Computed values

r2SCAN gives ZrAsS (Immm, #71) a volume of 19.4 Å³ per atom.
BEEF-vdW predicts that Os2Pt2Ag (P-3m1) has a volume of 15.7 Å³ per atom.
VASP (mBJ) gives 2H-GaN (thickness 20 µm, doping 4e15 cm⁻³) a breakdown voltage of 3420 V, a field at which electrons ionise 10⁴ times per cm of 4.12 MV/cm and an electrons' drift velocity at breakdown of 0.947 10⁷ cm/s.
VASP (HSE06) predicts that Si(111) terminated with 2/3 H and 1/3 Br under −3% strain has an ionisation potential of 5.17 eV and an electron affinity of 4.37 eV.
r²SCAN with broken-symmetry determinants predicts that 3C-SiC:NV⁻ (1% C-13, 3.5% Si-29) at an applied strain of (+1, +1, 0)% has a zero-spin state above the triplet of 0.19 eV.
r2SCAN predicts that Sr3Be4N4Te (P4/nbm) has a density of 4.39 g/cm³, an energy above competing phases of 37 meV/atom and a cohesive energy of 4.82 eV/atom.
r2SCAN predicts that Be2RuSi (Fm-3m, #225) has an energy of formation of -0.02 eV per atom.
r²SCAN+rVV10 predicts that CuAsO4 (C2/c, #15) has a volume of 13.0 Å³ per atom.
Our DFT code (PBE, five facets) predicts that crystalline ZrN (B1) at N-richness level 0.2 has a share of {100} facets of 100 %, a mean work function of 2.32 eV and a mean surface stress of 3.65 N/m.
r2SCAN predicts that the (0001) surface of Pt3Au2 (P-3m1) has a work function of 5.35 eV.
HSE06+D3 gives TiOBr (Pmmn, #59) a volume of 18.1 Å³ per atom. Measurements on TiOBr (P21/m) find a volume of 18.60 Å³/atom (18 K, diffraction).
r2SCAN predicts that GaNa3F6 (R3, #146) has a bulk modulus of 53 GPa.
Our DFT code (PBE) gives Os/Ir/Ru(0001) at 190 °C and 10000 Pa a lowest exchange energy with the second layer of -0.81 eV, a barrier of O + H of 1.64 eV, a barrier of OH + H of 0.74 eV and a log10 of the cleaning time in seconds of 4.41.
HSE06 predicts that InCl (P63/mmc, #194) has a calculated least direct gap of 3.11 eV.
r2SCAN gives SnAuMgLi (F-43m, #216) a net moment of 0.00 μB per atom.
Our DFT code (PBEsol) gives AlN: AlN with 1 C and 3 O added, and 1 Al and 2 N removed, in charge state −1, structure 728402 an energy from the start of -2.61 eV.
r2SCAN gives CeNa2O3 (C2/m, #12) a density of 4.55 g/cm³, an energy above competing phases of -75 meV/atom and a cohesive energy of 5.11 eV/atom.
r2SCAN gives Pr3Pd6Ga2 (Fmm2) (remark: 4f moments left out) a net moment of 0.00 μB per atom.
r2SCAN predicts that Ga15AlO32H16 (Pm, #6) has a binding energy of a hydrogen-like donor of 57.08 meV, an orbital radius of a hydrogen-like donor of 12.7 Å and a static permittivity that screens a point charge of 9.9.
r2SCAN predicts that interstitial H in BiPd6Ca (Pmma, #51) has a binding energy of one added H atom of 0.46 eV, a volume that one added H atom takes up of 3.3 Å³ and a change of the cell's net moment with one H atom added of 0.00 μB.
Our DFT code (r²SCAN) gives a solid solution of 10 mol% InP in GaP, Be-doped at a level of 10^19.1 cm⁻³, after growth at 1000 °C with anion share 0.45 a log10 of the holes per cm³ of 19.10 and a supersaturation of -0.559 eV.
r2SCAN gives InP: InP with 1 Mg, 1 P and 1 Zn added, and 2 In removed, in charge state −1, structure 915a52 an energy from the start of -2.40 eV.
r²SCAN+rVV10 gives the (0 0 1) surface plane of Rh2KAs2 (I4/mmm, #139) (a different cut) a surface energy of 0.65 J/m².
PBEsol rigid separation gives the HfN electrode on a bilayer dielectric of 2.6-nm-thick HfO2 and 0.4-nm-thick SiO2 with 2 nitrogen atom(s) in the oxygen plane a work of separation of 6.14 J/m².